DFT results

At the PET-OMAD-S (machine-learned potential) level, rock salt CdO shows a mean atomic volume of 13.0 Å^3/atom. Experimentally, it has a volume of 12.94 Å³/atom (diffraction). At the SOGGA11 level, Ta3Ir2 (space group #123) shows an E_f of -0.50 eV/atom. At the PBEsol+SOC level, Dy3Ag3Si2Ge (space group #189) shows a net magnetization of 1.57 μ_B/atom. At the PBEsol level, ordered Ca0.5Ba0.5InCl3 (space group #146) shows an electron effective mass m* of 0.95 m_0. According to PBEsol, black orthorhombic CsPbI3 (biaxially strained by -0.75% in the (001) plane) has a computed energy band gap of 2.40 eV. According to RS-DDH, BiAlCl6 (space group #148) has a computed minimum direct band gap of 4.978 eV. According to PBEsol, Ta5C3P2 (space group #166) (under uniaxial strain of -3% in the [0001] direction) has a mean atomic volume of 12.6 Å^3/atom. At the PBEsol+SOC level, MnPdS2 (space group #166) shows a D(E) averaged from about 0.2 eV below to about 0.2 eV above E_F of 0.577 states/eV per atom, a maximum local spin moment of 1.967 μ_B and a largest magnitude of the atomic orbital moment μ_L of 0.009 μ_B. At the MVS level, Mg2Sc2Li (space group #139) (biaxially strained by +1% in the (100) plane) shows a computed energy band gap of 0.00 eV. At the r²SCAN level, In2AlNSb2 (space group F222) (remark: doubtful: it includes the strain energy of another functional's geometry) shows an E_f of 0.32 eV/atom. At the LDA level, PdPt3In4 (space group Im-3m) shows a D(E) averaged from about 0.2 eV below to about 0.2 eV above E_F of 0.369 states/eV per atom. According to r²SCAN, Y3RuSn3Ge2 (space group #189) (under uniaxial strain of +0.75% in the [1-100] direction) has a mean atomic volume of 22.3 Å^3/atom. At the PBEsol level, LaMnGe (space group Pmmn) (spins up-down-up-down) shows a mean atomic volume of 21.0 Å^3/atom. According to PET-OMAD-S (machine-learned potential), PbCdSn2Se4 (space group #10) has a B_0 of 55 GPa. At the PBEsol level, Na3Ag3As2 (space group #166) shows a second-order elastic constant C33 of 60.54 GPa, a second-order elastic constant C44 of 11.27 GPa, a median optical transition energy of 2.030 eV, a Poisson's ratio ν_H in the Hill approximation of 0.329, a longitudinal wave speed c_L in a polycrystal of 3.267 km/s and a shear sound speed (polycrystalline) of 1.648 km/s. At the PBEsol level, B5PAs3Sb (space group #160) (biaxially strained by -0.5% in the (0001) plane) shows an electron effective mass m* of 0.31 m_0. At the PET-OMAD-S (machine-learned potential) level, 1T-NbSe2 (space group #164) (remark: doubtful: it includes the strain energy of another functional's geometry) shows an E_f of -0.86 eV/atom. At the r²SCAN level, ScNbN2 (space group P-6m2) shows a mean atomic volume of 11.0 Å^3/atom. At the PBEsol level, MnCo2Zn3 (space group Cmmm) (+1% biaxial strain in the (001) plane) shows a net magnetization of 0.87 μ_B/atom. At the PBEsol level, In4AlN2As3 (space group Cm) shows an E_f of -0.02 eV/atom. According to AM05, ordered Ge0.5Si0.5O2 (space group #113) has a hole effective mass (harmonic mean over directions) of 1.269 m_0. According to PBEsol, ordered Ba0.5Sr0.5RuRh2In4 (space group #10) has an elastic-constant Debye temperature T_D of 268.7 K. According to r²SCAN+D3(BJ), AuCoCl3 (space group Cmc21) has an E_f of -0.58 eV/atom. According to HSE06, CuInTe2 (space group I-42d) (-0.75% uniaxial strain along [001]) has an average lateral strain of 0.281 %.